Computed values

Q: What does vdW-DF3-opt2 give for Ta2CAs2 in R-3m?
A: The density is 10.92 g/cm³, the energy above competing phases is 190 meV/atom and the states at Fermi level is 0.14 per eV per atom.

Task: estimate the r²SCAN+rVV10 result for BiSbSeS3 in C2/m.
Answer: bulk modulus 33 GPa

Q: What does DFT-r2SCAN give for TiAg7Cd3Al3B4 in P3m1, #156?
A: The net magnetic moment is 0.00 μB per atom.

Q: What does DFT-HSE06 give for Li3LuAt6 in C2, #5?
A: The birefringence at 193 nm on HSE06's bands is 0.219 and the refractive index at 193 nm on HSE06's bands is 2.40.

Q: What does DFT-r2SCAN give for Y2Mg2Zn15 in R-3m, #166?
A: The theoretical band gap is 0.00 eV.

Task: estimate the r²SCAN+U result for LiNbO3-type FeInO3.
Answer: largest atomic moment 3.93 μB, magnetisation 0.00 T and lead of parallel spins over the best other order -162 meV per magnetic atom

Task: estimate the DFT-r2SCAN result for Sc2Mg14N3 in P-3m1, #164.
Answer: bulk modulus 56 GPa

Q: What does DFT-HSE06 give for TlBF4 in Pnma?
A: The theoretical band gap is 6.77 eV.

In the lab, MoO3 (Pnma) shows a volume of 12.68 Å³/atom (293 K, diffraction).
Q: What does r²SCAN+U give for MoO3 in Pna21?
A: The volume is 13.8 Å³ per atom.

Q: What does r²SCAN+U give for Ni2Ga2Ge2O9 in P-3c1, #165?
A: The net magnetic moment is 0.00 μB per atom.

Task: estimate the r²SCANh result for Au2S in Pn-3m, #224.
Answer: theoretical band gap 2.96 eV

Task: estimate the DD-RSH-CAM with spin-orbit coupling result for SrMg(TeO3)2 in P21/c, #14.
Answer: theoretical excess of the least direct gap over the band gap by DD-RSH-CAM 0.00 eV

Measurements on GeAs2Te4 (R-3m) find a density of 6.26 g/cm³ (trigonal, X-ray density).
Task: estimate the r²SCAN+rVV10 result for GeAs2Te4 in R-3m.
Answer: density 6.32 g/cm³, energy above competing phases 22 meV/atom and cohesive energy 2.89 eV/atom

Task: estimate the DFT-HSE06 result for Zn2Ni3O8 in C2/m, #12 (remark: with a line 99% as strong at 619 cm⁻¹).
Answer: frequency of the strongest infrared line in HSE06 584 cm⁻¹

Task: estimate the DFT-r2SCAN result for Co3Ni2 in R-3m, #166.
Answer: volume 10.7 Å³ per atom

Q: What does DFT-PBEsol give for NaY2Hf4C2N5 in R-3m, #166?
A: The shear modulus is 111 GPa and the Young's modulus is 271 GPa.

Task: estimate the DFT-HSE06 result for NiAs-type MgSe in P63/mmc.
Answer: highest vibration at Γ, without the longitudinal shift, in HSE06 373 cm⁻¹, strength of the strongest infrared line in HSE06 591 km/mol per formula unit, strength per volume of all the infrared lines in HSE06 22.00 km/mol per Å³, share of the strongest infrared line in the strength of all, in HSE06 65 % and frequency of the strongest infrared line in HSE06 207 cm⁻¹

Task: estimate the DFT-HSE06 result for 2H-LiTaSe2 in P63/mmc.
Answer: theoretical band gap 1.03 eV

Q: What does DFT-r2SCAN give for TiFe4Co2Al2Si3 in P-3m1?
A: The shear modulus is 160 GPa and the Young's modulus is 394 GPa.

Q: What does Boltzmann equation in r²SCAN, with B's mass set to 27 give for AlBN2 in I-42d, #122 (temperature: 300, grain: 20, mass of: B, mass: 27.0)?
A: The share of the lattice thermal conductivity that is tunnelling between modes at 300 K by the Boltzmann equation in r2SCAN, with one element's mass changed is 1.00 %, the share of the heat-carrying phonons' scattering that is by four-phonon collisions at 300 K by the Boltzmann equation in r2SCAN, with one element's mass changed is 1.0 %, the free path beyond which half of the heat is carried at 300 K by the Boltzmann equation in r2SCAN, with one element's mass changed is 107.0 nm, the lattice thermal conductivity along a at 300 K by the Boltzmann equation in r2SCAN, with one element's mass changed is 90.97 W/(m K), the lattice thermal conductivity along b at 300 K by the Boltzmann equation in r2SCAN, with one element's mass changed is 90.97 W/(m K) and the lattice thermal conductivity along c at 300 K by the Boltzmann equation in r2SCAN, with one element's mass changed is 73.70 W/(m K).

Q: What does Boltzmann transport at a constant relaxation time (r²SCAN's bands fitted to HSE06's, with spin-orbit coupling) give for TiSe3 in P21/m, #11?
A: The peak power factor with electrons at 600 K for 10 fs is 80.2 μW/(cm K²), the peak power factor with electrons at 600 K for 10 fs along the best axis is 213.0 μW/(cm K²), the peak power factor with holes at 600 K for 10 fs is 15.9 μW/(cm K²), the peak power factor with holes at 600 K for 10 fs along the best axis is 43.4 μW/(cm K²), the Seebeck coefficient without doping at 600 K is -192 μV/K and the conductivity mass with 10²¹ electrons per cm³ at 600 K is 0.44 mₑ.

Q: What does PBEsol, for the best-conducting or the mean polarisation give for LiMgAu2Sn2 in P-4m2, #115 (wavelength: 633, thickness: 10)?
A: The energy of the lowest plasmon for the best-conducting or the mean polarisation is 2.45 eV.

Task: estimate the DFT-HSE06 result for CdSbAs in I212121.
Answer: theoretical least direct gap 1.18 eV

Task: estimate the r²SCAN+U result for V2Si2O7 in P-31m, #162.
Answer: shear modulus 65 GPa and Young's modulus 172 GPa